Computed values

Calculations on C$_{32}$H$_{16}$B$_2$Co$_2$O$_8$ [P$\bar{1}$] (uniaxially strained by +2.4% along [100]) with DSH yield a calculated E$_{gap}$ of 4.33 eV. Calculations on Cs$_2$Ag$_2$ZrSe$_4$ (cesium silver zirconium selenide) [C222] with SevenNet-0+D3(BJ) (machine-learned potential) yield a lowest optical phonon frequency at Γ (imaginary shown as negative) of 31.17 1/cm. Calculations on intermetallic V$_6$WFe [Amm2] with HSE06 yield a volume per atom of 13.0 A^3/atom. With mTASK, we obtain for intermetallic RuCo$_3$Ni$_3$ [R3m] (biaxially strained by +2.25% in the (0001) plane) a spin polarization near the Fermi level of -60.48 % and a maximum local spin moment of 2.156 Bohr magnetons. With LDA, we obtain for intermetallic NbCo$_6$Mo [P4/mmm] a net magnetic moment μ of 0.33 Bohr magnetons per atom. With r2SCAN, we obtain for CdHg3S4 [P-43m] (+1.5% biaxial strain in the (110) plane) a volume per atom of 26.3 A^3/atom. Calculations on Cs$_4$Ge$_2$Cl$_4$IBr$_3$ [Amm2] with DD-RSH-CAM yield a calculated E$_g$ (direct) of 2.985 eV and a median photon energy hν for optical transitions of 7.979 eV. With DD-r²SCANH, we obtain for C$_{14}$H$_{12}$O$_8$S$_4$ [P$\bar{1}$] (P = 3 GPa) a calculated E$_g$ (direct) of 2.359 eV. Calculations on intermetallic Ag$_8$Ni [I4/mmm] with LDA yield a formation enthalpy of 0.07 eV atom⁻¹. Calculations on intermetallic CoCu$_3$Pt$_4$ [P4/mmm] with MACE-MPA-0 (machine-learned potential) yield a formation enthalpy of -0.14 eV atom⁻¹. With LDA, we obtain for Na$_3$CrI$_6$ (sodium chromium iodide) [P$\bar{3}$1c] a maximum local spin moment of 2.861 Bohr magnetons. Calculations on LiH3N3C3Se3Cl [R3m] with MACE-MPA-0 (machine-learned potential) (remark: doubtful: it relaxed to a cell whose proportions differ from the given one's by over 8%) yield a formation enthalpy of -0.24 eV atom⁻¹. With PET-OMAD-S (machine-learned potential), we obtain for intermetallic W$_2$IrRh$_3$Al$_2$ [Fmm2] a volume per atom of 13.9 A^3/atom. Calculations on intermetallic Zr$_6$FeZn$_5$ [Immm] with HSE06 yield a DOS within ~0.4 eV of E$_F$ of 0.496 states/eV per atom, a spin polarization near the Fermi level of 40.22 % and a maximum local spin moment of 2.426 Bohr magnetons. With rev-vdW-DF2, we obtain for GaBr$_2$ (gallium bromide) [C2/m] (P = 3 GPa) (remark: doubtful) a directionally averaged hole effective mass (harmonic mean) of 0.644 mₑ. Calculations on Pb$_2$FeTaO$_6$ (lead iron tantalum oxide) [P4/mmm] (biaxially strained by -2.4% in the (110) plane) with r2SCAN (remark: not the ground state) yield a reflectivity R(λ = 589 nm) of 22.31 %, a 589 nm refractive index of 2.789, an optical constant k at λ = 589 nm of 0.042, a 193 nm refractive index of 2.159 and an optical constant k at λ = 193 nm of 1.955. Calculations on TiPt3Li2 [Cmmm] (on the lattice of TiPt3Au2) with HSE06 yield a DOS within ~0.2 eV of E$_F$ of 0.341 states/eV per atom. Calculations on Ti$_3$SbTe$_6$ [R$\bar{3}$] with PET-OMat-S (machine-learned potential) yield an elastic modulus C$_{44}$ of 7.81 GPa, a Poisson's ratio (Voigt–Reuss–Hill average) of 0.322, a speed of sound (longitudinal, polycrystalline) of 2.957 km/s, a polycrystalline transverse sound velocity of 1.516 km/s and a Debye temperature derived from elastic moduli of 163.8 K. Calculations on C$_4$H$_5$F$_3$O$_3$ [P$\bar{1}$] (P = 1.5 GPa) with r²SCAN+D4 yield a volume per atom of 8.8 A^3/atom. When C4H5F3O3 (P-1) at ambient pressure is measured, the volume is 9.98 Å³/atom (100 K, diffraction). Calculations on Cs$_4$SrCaMg$_2$Bi$_4$ [Ama2] with r2SCAN yield an electron band mass of 0.15 mₑ. Calculations on Ga$_4$Bi$_3$Sb (gallium bismuth antimonide) [I4mm] with PBEsol (remark: without LO-TO splitting) yield a top zone-centre optical mode of 160 1/cm. Calculations on ZnSiO$_3$ [Ibam] (+2% axial strain along [001] at fixed cross-section) with r²SCAN+D3(BJ) yield a uniaxial normal stress (compression negative) of 6.388 GPa. Calculations on Cs$_2$Eu$_2$AsSb [P4mm] with PBEsol+D3(BJ)+U+SOC yield a net magnetic moment μ of 2.32 Bohr magnetons per atom. With rev-vdW-DF2, we obtain for Sb$_4$O$_2$S$_2$TeSe [P$\bar{1}$] (P$\bar{1}$ atomic arrangement with 100% mixed pairs) a volume per atom of 23.7 A^3/atom.